Computed values

[MACE-MPA-0 (machine-learned potential)] In3ScO6 in P-3m1, #164: energy of formation = -2.1 eV per atom
[PBEsol] Mo3VC2 in Pc, #7, -1% biaxial strain in the (001) plane: density of states within about 0.4 eV of the Fermi level = 0.566 states/eV per atom, energy relative to the unstrained cell = 4.044 meV/atom, mean in-plane stress, positive in tension = -5.420 GPa
[LDA] ordered CuInS0.5Se1.5 in C2, #5 (remark: without LO-TO splitting): top optical phonon = 307 cm⁻¹
[SevenNet-l3i5 (machine-learned potential)] W2Ta2HfC5 in Imm2, #44, +2.4% uniaxial strain along [010], other dimensions held: energy relative to the unstrained cell = 10.52 meV/atom, uniaxial stress, positive in tension = 11.96 GPa
[PBEsol] WGeSi in Cm, +1% uniaxial strain along [010]: density of states within about 0.2 eV of the Fermi level = 0.156 states/eV per atom, energy relative to the unstrained cell = 1.785 meV/atom, uniaxial stress, positive in tension = 4.141 GPa
[HSE03] Al2S2Se in P-3m1, #164: calculated smallest direct gap = 1.174 eV
[MACE-MPA-0 (machine-learned potential)] InZnY6C2 in P4/mmm, #123: lowest optical phonon at the zone centre (negative if imaginary) = 66.39 cm⁻¹
[PBE] Fe3V3C4 in Amm2, #38: energy of formation = 0.2 eV per atom
[PBE] Mo2Ni in I4/mmm, #139, on the lattice of TiMo2: density of states within about 0.2 eV of the Fermi level = 1.598 states/eV per atom
[LAK] Ni2CoHfSi4 in Pm, #6, +2% uniaxial strain along [100]: density of states within about 0.2 eV of the Fermi level = 0.382 states/eV per atom
[PBE] FeNiB in Fmmm, +3% uniaxial strain along [001], other dimensions held: density of states within about 0.2 eV of the Fermi level = 0.776 states/eV per atom, spin polarisation near the Fermi level = -15.16 %, largest spin moment on one atom = 1.835 μB
[PBE] HfSiC2 in R3m, +0.5% uniaxial strain along [1-100]: mean transverse strain = -0.107 %
[revPBE] Al4YBN6 in P3m1, #156: calculated smallest direct gap = 2.780 eV
[PBE] V4Mn3MgO12 in Im-3, #204: volume = 10 Å³ per atom
[PBE] NbTiSr2O6 in P4/mmm, #123, +2.4% uniaxial strain along [001], other dimensions held: density of states within about 0.2 eV of the Fermi level = 0.197 states/eV per atom
[r²SCAN] ordered Sn0.25Ge0.375Si0.375 in Pm, #6, +2.4% biaxial strain in the (001) plane: longest distance from Sn to its first shell of neighbours = 2.643 Å, strain normal to the (001) plane = -1.033 %
[revPBE] AlScLu2O6 in I4/m, #87 (remark: doubtful: it includes the strain energy of another functional's geometry): energy of formation = -3.1 eV per atom
[HSE06@PBE] SiO2 in Ima2, +1.5% uniaxial strain along [100], other dimensions held: calculated smallest direct gap = 7.646 eV [experimental value: unstrained SiO2 (P42/mnm): optical gap = 8.75 eV (single crystal, 290 K, optical absorption threshold)]
[PET-OMat-S (machine-learned potential)] Co2Ge in Pnma, #62, -2% biaxial strain in the (010) plane: energy relative to the unstrained cell = 8.567 meV/atom, mean in-plane stress, positive in tension = -6.215 GPa
[LDA] CuO in P42/mmc, #131 (remark: without LO-TO splitting): top optical phonon = 564 cm⁻¹ [experimental value: CuO (monoclinic tenorite, C2/c): highest zone-centre phonon = 633.5 cm⁻¹ (powder, in situ Raman)]
[PW91] W3S4Se2, freestanding sheet (remark: doubtful): electron affinity = 3.4 eV
[PBEsol] ordered Hf0.6Zr0.4S2, freestanding sheet (remark: doubtful): mean electron mass = 0.45 electron masses
[PBEsol] AuAlTe2 in R3m: energy of formation = -0.2 eV per atom
[LDA] C14 Mn2Ti, on the lattice of HfMn2: mean distance to the nearest neighbour = 2.496 Å, mean distance from the Ti site to its 16 nearest neighbours = 2.846 Å